{"compound": "yttrium orthoniobate", "space_group": "P2/c, monoclinic", "system": "(001) slab, t_film = 10.6 Å", "experimental value": "bulk YNbO4 (C2/c): band gap 4.1 eV (powder, absorption edge and luminescence excitation)", "method": "PBE0@PBE", "calculated band gap E_g [eV]": 6.2}